Calculated properties

Crystal; Space group; Case; Functional; Remark; Result; experiment
orthorhombic AgY2 (101); Pnma; -; r2SCAN; perhaps lowered by a distortion; surface energy σ 1.13 J m⁻²; -
triclinic Cd2B2O5; P-1; -; a hybrid's calculation of manganese's light (HSE06 ΔSCF on r2SCAN+U's structure, scaled to measurement); -; E_em(Mn²⁺) 2.04 eV; -
hexagonal Pd3Sc; P63/mmc; -; r2SCAN; -; volume per atom 15.8 A^3/atom; Pd3Sc (Pm-3m): volume = 15.63 Å³/atom (diffraction)
Cu3PS4; P-43m; -; r2SCAN; -; "density 4.23 g/cm3; formation energy with respect to competing phases 40 meV per atom; crystal binding energy relative to isolated atoms 3.69 eV per atom"; -
Ir/Co1/Ni3/Co1/Rh1/Zn1/Ag1 (ε = −2.5%); -; -; Quantum ESPRESSO (ultrasoft); -; work function W 4.88 eV; -
orthorhombic Cu2Ba3RaSi2 (001); Pmmn; -; r2SCAN; -; surface energy σ 0.27 J m⁻²; -
monoclinic HfLa2Te5; C2/m; -; r2SCAN+rVV10; -; "density 7.16 g/cm3; crystal binding energy relative to isolated atoms 4.95 eV per atom; DOS at the Fermi level 0.10 per eV per atom"; -
LuGeSbO6; P312; -; r2SCAN; -; calculated band gap 4.16 eV; -
tetragonal perovskite TiPbO3; -; -; rev-vdW-DF2; -; calculated band gap 1.82 eV; -
tetragonal Ta2La3N6; I4/mmm; -; r2SCAN; -; volume per atom 15.2 A^3/atom; volume = 15.38 Å³/atom (293 K, diffraction)
Au/GaP(110) interface with an interlayer of 2 atomic layers of BeTe; -; -; PBEsol line-up and work functions (HSE06 valence edge cancels); -; interface slope parameter S 0.33; -
H|Si2Ge1Si2|H at −0.5% strain with 24×10¹² holes per cm²; -; -; our DFT code (LDA, charged gate); -; "energy-gap Stark shift -53 meV; gate bias -1.95 V; capacitance equivalent thickness 1.80 nm"; -
hexagonal NiLa2I (0001); P63/mmc; different cut, spin-unpolarized; r2SCAN+rVV10; -; surface energy σ 0.59 J m⁻²; -
orthorhombic AlOCl; Pmmn; -; HSE06; -; calculated band gap 7.26 eV; -
Si: silicon with 1 Al, 1 Si and 1 H added, in charge state +2, structure 6f1d16; -; -; our DFT code (PBEsol); -; E − E_start -0.50 eV; -
monoclinic V2PtZnO8; C2/m; -; r2SCAN; -; formation enthalpy -1.90 eV per atom; -